DFT results

According to optB86b-vdW, Rh3Ge2 (P-3m1, No. 164) (remark: doubtful) has a density of states within about 0.4 eV of the Fermi level of 0.319 states/eV per atom. According to r2SCAN, Li substituting for Cu (site 2 of 2) in PtCu3 (I4/mmm) (1 in 24) has a density of states within about 0.4 eV of the Fermi level of 0.340 states/eV per atom. According to LDA, Co substituting for Rh in Hf2Ti3Rh (R-3m) (1 in 4) has a density of states within about 0.4 eV of the Fermi level of 1.214 states/eV per atom. According to HSE06, InGaS2 (I4/mcm) (remark: doubtful: the average over energy may be far from the value at the Fermi level itself, and can even change the other way) has a density of states within about 0.4 eV of the Fermi level of 0.077 states/eV per atom. At the SCAN+rVV10 level, Ti4AgCu3Al4 (Amm2) shows a density of states within about 0.4 eV of the Fermi level of 0.531 states/eV per atom, a spin polarisation near the Fermi level of 0.21 % and a largest spin moment on one atom of 1.072 μB. At the LDA level, BaRh6Ge4 (P-6m2, No. 187) shows a density of states within about 0.4 eV of the Fermi level of 0.438 states/eV per atom. At the r2SCAN level, Ag_Pt (next to 8 Nb and 4 Pt) in Nb2Pt3 (C2/m, No. 12) (1/21 substitution) shows a density of states within about 0.4 eV of the Fermi level of 0.600 states/eV per atom. At the BEEF-vdW level, cadmium germanium diarsenide (Cm, No. 8) shows a density of states within about 0.4 eV of the Fermi level of 0.284 states/eV per atom. At the r²SCAN+rVV10 level, C_N in Mo3Ni2N (P4_132, No. 213) (1/4 substitution) (remark: doubtful: the average over energy may be far from the value at the Fermi level itself, and can even change the other way) shows a density of states within about 0.4 eV of the Fermi level of 0.655 states/eV per atom. At the HSE06 level, Cd_Pt in Pt2Si3 (P6_3/mmc, No. 194) (1/12 substitution) shows a density of states within about 0.4 eV of the Fermi level of 0.221 states/eV per atom. At the LDA level, C_i⁰ in Mg3Ni2Ga (Fd-3m, No. 227) (24-atom host supercell) shows a density of states within about 0.4 eV of the Fermi level of 0.425 states/eV per atom. According to MN15-L, Li_Ni in CuAl2-type Ta2Ni (dopant: Li, 12.5%) has a density of states within about 0.4 eV of the Fermi level of 0.921 states/eV per atom. According to PBEsol, Sr5Au2Sn5 (C2/m, No. 12) has a density of states within about 0.4 eV of the Fermi level of 0.525 states/eV per atom. At the r2SCAN level, WPt3 (P63/mmc) shows a density of states within about 0.4 eV of the Fermi level of 0.572 states/eV per atom. According to PBEsol, U2N2S (P-3m1, No. 164) has a density of states within about 0.4 eV of the Fermi level of 1.733 states/eV per atom, a spin polarisation near the Fermi level of 41.22 % and a largest spin moment on one atom of 0.872 μB. In experiments on U2N2S (P-3m1), the ordered moment is 1.4 μB (for U, 4 K, neutron diffraction). At the vdW-DF-cx level, Hf3S3Se2Te (P3m1, No. 156) (remark: doubtful) shows a density of states within about 0.4 eV of the Fermi level of 0.177 states/eV per atom. According to optB88-vdW, P substituting for S (4-fold site) in Ir3S8 (R-3) (1 in 24) has a density of states within about 0.4 eV of the Fermi level of 0.149 states/eV per atom. According to TASK, a neutral Fe vacancy in Mg2FeCo3 (R-3m) (24-atom cell) has a density of states within about 0.4 eV of the Fermi level of 0.650 states/eV per atom, a spin polarisation near the Fermi level of -53.34 %, a net spin moment of the cell of 27.76 μB and a largest spin moment on one atom of 2.994 μB. At the PBEsol level, Sn_Al in Co2AlSi2 (P-3m1, No. 164) (1/9 substitution) shows a density of states within about 0.4 eV of the Fermi level of 0.325 states/eV per atom. At the PBEsol level, Ag_As⁰ in Ag3AsSe4 (P-43m, No. 215) (32-atom host supercell) shows a density of states within about 0.4 eV of the Fermi level of 0.537 states/eV per atom. At the PBEsol+SOC level, Mn substituting for Cu in Ag5Cu (P-3m1) (1 in 4) shows a density of states within about 0.4 eV of the Fermi level of 0.331 states/eV per atom, a net spin moment of the cell of 4.409 μB, a largest spin moment on one atom of 4.031 μB and a largest orbital moment on one atom, in size of 0.005 μB. According to optB88-vdW, Ta2NbIn2S6 (C2, No. 5) has a density of states within about 0.4 eV of the Fermi level of 0.268 states/eV per atom. At the WC level, Cu_Co in WRh2Co (Amm2, No. 38) (1/8 substitution) shows a density of states within about 0.4 eV of the Fermi level of 0.732 states/eV per atom, a spin polarisation near the Fermi level of -3.78 %, a net spin moment of the cell of 3.374 μB and a largest spin moment on one atom of 0.595 μB. At the r2SCAN level, Pd2Au3In3 (P31m, No. 157) shows a density of states within about 0.4 eV of the Fermi level of 0.227 states/eV per atom.